A neutral Mn vacancy in Mn2SSe (space group R-3m) (28-atom cell) was studied in GGA-PBEsol (remark: doubtful: the moment doesn't fit the electron count, so bands are partly filled on this k-mesh), where its M_tot per cell equals 4.003 μ_B and its maximum atom-resolved spin moment equals 3.992 μ_B.
Li2PdO2 (space group Immm) was studied in GGA-PBEsol, where its unit cell dimension a equals 2.988 Å, its b lattice parameter equals 3.776 Å, its c equals 9.077 Å, its density equals 4.939 g/cm³, its average distance from each atom to its closest neighbor equals 1.951 Å and its shortest interatomic distance d_min equals 1.933 Å. Measurements on it find a = 2.975, b = 3.74, c = 9.354 Å (diffraction, on the paper's own axes) and a density of 4.85 g/cm³ (Li2CuO2 type, single crystal, X-ray density, single-crystal X-ray diffraction).
The (001) surface of Au1 Zr2 (space group I4/mmm) (t_film = 22.8 Å) was studied in GGA-PBE, where its mean density of states in a window of roughly ±0.2 eV centred on E_F equals 0.847 states/eV per atom.
A freestanding sheet of 2H-WS₂ (space group P6₃/mmc) (3-layer stack) was studied in rev-vdW-DF2, where its IP equals 5.42 eV. Experimentally, WS2 (R3m) has an ionisation energy of 5.74 eV (film, 1 layer).
Within GGA-PBEsol, a neutral Cu antisite on the Ag site (CuAg) in Ag1 Cu2 Pd1 (space group P4/mmm) (32 atoms per supercell) is found to have a mean radial displacement of the defect's first coordination shell (positive outward) of -0.053 Å and a largest host-atom relaxation distance of 0.063 Å.
Within r²SCAN, a Zn atom occupying a Ru lattice site (ZnRu) in Al2 Co1 Ru1 (space group Fm-3m) (1 of 8 replaced) (remark: doubtful) is found to have a substitutional energy of 1.15 eV.
A freestanding sheet of Hf1 Se4 V1 (space group P2/m) (1L) was studied in PBE+D3(BJ), where its mean density of states in a window of roughly ±0.2 eV centred on E_F equals 0.427 states/eV per atom, its spin polarisation near the Fermi level equals 76.65 % and its maximum atom-resolved spin moment equals 1.240 μ_B.
The (010) surface of orthorhombic NiSi (space group Pnma) (t_film = 5.1 Å) was studied in GGA-PBE, where its average distance from each atom to its closest neighbor equals 2.269 Å, its height difference between the highest and lowest nuclei in the film equals 3.192 Å and its shortest interatomic distance d_min equals 2.265 Å.
Within GGA-PBEsol, the (100) surface of As2 Mg1 O6 (space group P4₂/mnm) (t_film = 4.5 Å) is found to have a conduction band minimum below the vacuum level of 5.89 eV.
Within GGA-PBEsol, the (110) surface of B2 HfCo (space group Pm-3m) (6.6 Å film) (remark: not the ground state) is found to have an average distance from each atom to its closest neighbor of 2.617 Å, a height difference between the highest and lowest nuclei in the film of 4.457 Å and a shortest interatomic distance d_min of 2.520 Å.
Within PET-OMAD-S (machine-learned potential), a Se atom occupying a Sb lattice site (SeSb) (site 1 of 2) in As2 In3 Sb1 (space group Pm) (1 of 4 replaced) is found to have a substitutional energy of -0.76 eV.
Within LAK, a neutral vacancy on the Zr sublattice (VZr) in FeB-type ZrSi (32 atoms per supercell) is found to have a mean density of states in a window of roughly ±0.4 eV centred on E_F of 0.368 states/eV per atom.